Calculated properties

[HSE06@PBE] 2H β-GaSe: computed smallest valence-to-conduction band gap at the same k-point = 1.563 eV; vs observed: smallest direct gap = 1.97 eV (powder, diffuse reflectance)
[PBEsol] SrAl2Si2 (P-3m1, No. 164), (11-20) face, 10.4 Å thick layer (remark: doubtful: the gap is so narrow that the bands may be crossed or inverted): computed smallest valence-to-conduction band gap at the same k-point = 0.407 eV